1. Na₃CuO₂ (space group Ibam, #72), temperature: 300: Boltzmann equation in r2SCAN Tr(κL)/3 (r2SCAN, T = 300 K) 3.84 W/(m K), lattice thermal conductivity along the least conductive direction at room temperature (BTE, r2SCAN) 3.55 W/(m K), anisotropy factor κ_lat(max)/κ_lat(min) at room temperature from the BTE with the r2SCAN meta-GGA 1.20, mean relative phonon linewidth at room temperature (BTE, r2SCAN) 3.14 %, ratio of coherence conductivity κc to total lattice thermal conductivity κL at room temperature (BTE with the r2SCAN functional) 9.57 %
2. MnVSbO₆ (space group Pbcn, #60): r2SCAN+U mean sound velocity (Debye average) 4.04 km s⁻¹, highest acoustic velocity v_max over all propagation directions 7.59 km s⁻¹, min. single-crystal sound speed (all directions) 3.18 km s⁻¹, polycrystalline acoustic impedance 36.6 MRayl, Cahill minimum thermal conductivity κ_min at room temperature 1.28 W/(m K)
3. Hf₃NbC₄ (space group R3̄m, #166): r2SCAN meta-GGA G-modulus 206 GPa, E-modulus 489 GPa
4. LuTa₇O₁₉ (space group P6̄c2, #188): r2SCANh theoretical VBM–CBM gap 4.7 eV
5. Ba₃BiBO₃ (space group P6₃/mmc, #194): AMSET without the carriers' screening of phonons (r2SCAN's bands fitted to HSE06's, with spin-orbit coupling) μp at 900 K from AMSET 2 cm² V⁻¹ s⁻¹, maximum p-type power factor at 900 K from AMSET 3.3 μW/(cm K²), Seebeck coefficient calculated with AMSET at 900 K and a hole concentration of 10¹⁹ cm⁻³ 518 uV/K, dimensionless figure of merit at 900 K, optimized over hole concentration, for an assumed phonon thermal conductivity 0.28, hole mobility μh at 900 K along the second-highest-mobility axis (AMSET) 0.0 cm² V⁻¹ s⁻¹, polar optical phonon scattering rate of holes in the pure crystal at 900 K 800.8 per ps
6. Rh₃Te₂ (space group Cmcm, #63): r2SCAN meta-GGA net magnetic moment μ 0.0 μB per atom
7. Hf₃Co₂In₃ (space group P6̄2m, #189): GGA-PBEsol volume per atom 18 Å³/atom
8. La₁₁Ir₄In₉ (space group Cmmm, #65): r2SCAN meta-GGA volume per atom 28 Å³/atom
9. ordered Sc₁.₅In₀.₅N (space group P6₃/mmc, #194), element: In, at: M: r2SCAN, harmonic lowest zone-centre optical mode frequency calculated with r2SCAN (negative if imaginary) 59 1/cm, max. phonon frequency at q = 0 (r2SCAN, without NAC) 547 1/cm, lowest phonon frequency at cell-doubling wave vectors from r2SCAN (negative values denote imaginary modes) 33 1/cm, frequency of the most unstable phonon mode from r2SCAN (negative, or 0 if all modes are stable) 0 1/cm, ω_max (r2SCAN) 559 1/cm, r²SCAN mean phonon frequency 303 1/cm
10. vaterite-type GdBO₃ (space group C2/c, #15): r2SCAN meta-GGA (remark: the magnetic order is undecided) net magnetic moment μ 0.0 μB per atom; vs expt.: saturation moment per atom = 1.32 μB (powder, 2 K, magnetisation saturated in 9 T)
11. Cu₂ZnSiTeSe₃ (space group Cm, #8): Boltzmann equation in r2SCAN ratio of coherence conductivity κc to total lattice thermal conductivity κL at room temperature (BTE with the r2SCAN functional) 2.03 %, anisotropy factor κ_lat(max)/κ_lat(min) at room temperature from the BTE with the r2SCAN meta-GGA 1.14, lattice thermal conductivity along the least conductive direction at room temperature (BTE, r2SCAN) 5.02 W/(m K), mean relative phonon linewidth at room temperature (BTE, r2SCAN) 2.07 %, average κL at room temperature (BTE, r2SCAN) 5.31 W/(m K), average lattice thermal conductivity at room temperature for a grain size of 20 nm (r2SCAN) 1.32 W/(m K)
12. RaZrO₃ (space group Pm3̄m, #221): r2SCAN with independent particles and HSE06's gap Vd 36.5, spread in the absorption edge across light polarizations 0.00 eV, high-frequency dielectric constant ε∞ in the independent-particle approximation 4.23, theoretical maximum solar cell efficiency for a film 500 nm thick 0.0 %, optical absorption coefficient α at 589 nm 0.00 per μm
13. Sc₅HfC₄ (space group C2/m, #12): r2SCAN meta-GGA volume per atom 16 Å³/atom
14. sulvanite-type Cu₃TaSe₄: HSEsol theoretical VBM–CBM gap 2.5 eV; vs expt.: band gap = 2.36 eV (powder, optical measurement)
15. CaPtAl (space group Pnma, #62): the bands' velocities (r2SCAN, with PBEsol's spin-orbit correction) intraband plasma energy at the r2SCAN level 3.53 eV
16. Sc₅AsSe₅ (space group C2/m, #12): r2SCAN+rVV10 net magnetic moment μ 0.0 μB per atom
17. Ho₃O₂Se (space group P3̄m1, #164): r2SCAN meta-GGA crystal density 10.12 g/cm3, energy relative to competing phases 315 meV per atom, DOS at EF 0.34 per eV per atom
18. Zn5Te4Se (space group I-4): r2SCAN+rVV10 crystal density 5.66 g/cm3, energy relative to competing phases 9 meV per atom, cohesive energy (E_coh) 2.70 eV atom⁻¹
19. chalcopyrite CuGaTe₂, temperature: 300: HSE06 hybrid DFT HSE06 BTE lattice thermal conductivity κL in the best-conducting direction at room temperature 10.28 W/(m K), Tr(κL)/3 of the isotope-pure crystal at room temperature from the phonon Boltzmann equation with HSE06 10.11 W/(m K), four-phonon scattering rate normalized to the total rate for heat-carrying phonons at room temperature (BTE at the HSE06 level) 15.1 %, Λ at κ_cum/κL = 0.5 (HSE06 phonon BTE, 300 K) 159.4 nm, a-axis lattice thermal conductivity at room temperature (BTE, HSE06) 9.76 W/(m K), BTE-calculated LTC along the b axis at room temperature using HSE06 9.76 W/(m K); vs expt.: thermal conductivity = 0.064 W/(cm K) (chalcopyrite)
20. MgMnGe (space group P4/nmm, #129): r2SCAN meta-GGA largest atomic magnetic moment 3.58 μB, volume magnetization μ0M 0.00 T, magnitude of the spin polarization at the Fermi level 0.00 %, lowest energy among non-FM spin configurations, referenced to FM -151 meV per magnetic atom; vs expt.: ordered moment = 3.3 μB (powder, for Mn, 2 K, neutron diffraction)
21. Cu (space group Fm3̄m, #225), (111)-oriented surface: r2SCAN+rVV10 γ_surf 1.9 J/m²; vs expt.: Cu (fcc, Fm-3m): mean surface energy = 1.7 J/m²
22. Sc₃Zn₂Al (space group Cmmm, #65): r2SCAN+rVV10 theoretical VBM–CBM gap 0.0 eV
23. Ti₃Pd₄ (space group I4/mmm, #139), (112)-oriented surface: r2SCAN meta-GGA γ_surf 1.7 J/m²
24. Ti8C2N3 (space group C2/m): r2SCAN meta-GGA r2SCAN superconducting coherence length in the clean limit 1171 nm, λL (clean limit, r2SCAN) 79 nm, r2SCAN product λ⟨ω²⟩ of EPC constant and mean square phonon frequency 626 meV², ω_log 33.5 meV